Calculated properties

Crystal; Symmetry; System; Method; Remark; Result; observed
rhombohedral CoNi3Si8; R-3m, No. 166; +2% [100] uniaxial strain, lateral dimensions fixed; LDA; -; "mean NN distance 2.297 Å; smallest first-neighbour distance of silicon 2.260 Å; distance from Si to its farthest first-shell neighbor 2.686 Å"; -
orthorhombic PbAl2O4; Ama2, No. 40; -; PBE; -; calculated minimum direct band gap 3.962 eV; -
monoclinic CSi2N4; P2_1/m, No. 11; uniaxial [010] strain of -1%; GFN1-xTB (tight binding); -; "E(ε) − E(0) 1.149 meV per atom; σ (uniaxial, tension positive) -3.952 GPa"; -
trigonal Mg3CdZn2O6; P3m1, No. 156; -; PBEsol; -; formation energy per atom -1.96 eV per atom; -
cubic OsS2; Pa-3, No. 205; fixed OsSe2 cell; PBE; doubtful; electronic DOS in a window of about ±0.4 eV centered on the Fermi energy 0.117 states/eV per atom; -
rhombohedral Co3PtSi4; R3, No. 146; -; PBE; -; formation energy per atom -0.43 eV per atom; -
monoclinic In3GaAlAs5; Cm, No. 8; -; SevenNet-l3i5 (machine-learned potential); -; formation energy per atom -0.31 eV per atom; -
FeCo2; P-6m2; +1.2% biaxial strain in the (0001) plane; PBEsol; doubtful; "spin polarization P close to the Fermi level -0.52 %; average in-plane stress (tensile positive) 4.518 GPa"; -
L12 Ni3Fe; Pm-3m; -; PBEsol; -; formation energy per atom -0.08 eV per atom; -
2H-GaAs; -; -; PET-OMat-S (machine-learned potential); -; volume 23.8 Å3/atom; GaAs (F-43m): volume = 22.59 Å³/atom (diffraction)
Bi4S3Te3; -; ultrathin sheet, ε_biax = +1.6% in plane; PBEsol; -; ionization potential (IP) 5.60 eV; -
monoclinic Li4InVO6; Cm, No. 8; -; GW (G0W0 from PBE); -; calculated minimum direct band gap 5.144 eV; -